Computed values

Q: What does DFT-PBEsol give for tetragonal MnFe2Ni (#139) (remark: doubtful)?
A: The volume per atom is 11 Å³/atom.

Task: estimate the DFT (LDA) result for tetragonal AlGaSe5 (#82) (at 1.5 GPa).
Answer: volume per atom 22 Å³/atom

Q: What does optB86b-vdW give for rhombohedral CdAlSbTe (#160)?
A: The volume per atom is 32 Å³/atom.

Task: estimate the BEEF-vdW result for V2Nb5 (R-3m).
Answer: volume per atom 17 Å³/atom

Task: estimate the BLYP result for tetragonal CrNi2Ag (#123) (at 10 GPa).
Answer: volume per atom 13 Å³/atom

Task: estimate the DFT (r2SCAN) result for In2Al2PAs3 (P-4m2).
Answer: volume per atom 25 Å³/atom

Task: estimate the hybrid DFT (HSE06) result for V4CrFe (P4/mmm) (-1% biaxial strain in the (001) plane).
Answer: volume per atom 12 Å³/atom

Task: estimate the MS-PBEl result for tetragonal SiC (#136).
Answer: volume per atom 11 Å³/atom
Experiment gives SiC (24-layer polytype, R3m) a volume of 10.37 Å³/atom (diffraction).

Q: What does PBEsol+D3 give for tetragonal Sr2SiO4 (#139)?
A: The volume per atom is 12 Å³/atom.

Task: estimate the DFT (r2SCAN) result for Rh5Ni (P4/mmm).
Answer: volume per atom 13 Å³/atom

Q: What does DFT (LDA) give for orthorhombic Mg2ZnS2Se (#36)?
A: The volume per atom is 22 Å³/atom.

Task: estimate the DFT (r2SCAN) result for orthorhombic Hf3GeO8 (#47).
Answer: volume per atom 12 Å³/atom

Task: estimate the r²SCAN+D3(BJ) result for orthorhombic Au3SF2 (#71) (+2.4% uniaxial strain along [100]).
Answer: volume per atom 17 Å³/atom

Q: What does DFT-PBEsol give for orthorhombic Ba3Mn2O5 (#71) (remark: not the ground state)?
A: The volume per atom is 16 Å³/atom.

Task: estimate the DFT-PBEsol result for hexagonal LiTaO2 (#194).
Answer: volume per atom 9 Å³/atom

Task: estimate the r²SCAN+rVV10 result for GeSi7 (P-4m2).
Answer: volume per atom 20 Å³/atom